With PW91, we obtain for NaNbO<sub>2</sub> (P6<sub>3</sub>/mmc, #194) a calculated band-gap energy of 1.42 eV. Calculations on 3R-MoSSe (R3m) with GW (G0W0 from PBE) yield a calculated band-gap energy of 0.97 eV. In experiments on MoSSe (P3m1), the optical gap is 1.78 eV (film, 1 layer, 0 K, photoluminescence of the neutral exciton). Calculations on In2GeSiO7 (C2/m) (C2/m order with 100% unlike pairs) with PBE0@PBE yield a calculated band-gap energy of 4.97 eV. Calculations on ordered Sr<sub>1.5</sub>Ca<sub>1.5</sub>AuZn<sub>0.5</sub>Hg<sub>0.5</sub> (Amm2, #38) (-1.2% biaxial strain in the (001) plane) with LDA yield a calculated band-gap energy of 0.00 eV. With HSE06, we obtain for ordered CaZr<sub>0.5</sub>Ti<sub>0.5</sub>O<sub>3</sub> (Amm2, #38) a calculated band-gap energy of 4.63 eV. Calculations on cotunnite-type MgH<sub>2</sub> with GW (G0W0 from PBE) yield a calculated band-gap energy of 3.38 eV. Calculations on willemite-II Si3N4 (I-43d) (-1.2% uniaxial strain along [111]) with PBE yield a calculated band-gap energy of 3.96 eV. Experiment gives unstrained Si3N4 (amorphous) a band gap of 5.0 eV (approximate value). Calculations on Au<sub>2</sub>S<sub>3</sub> (Fdd2, #43) with HSE06@PBE (remark: doubtful: the step to a band edge, which was taken from another method's bands, may not hold here) yield a calculated band-gap energy of 0.85 eV.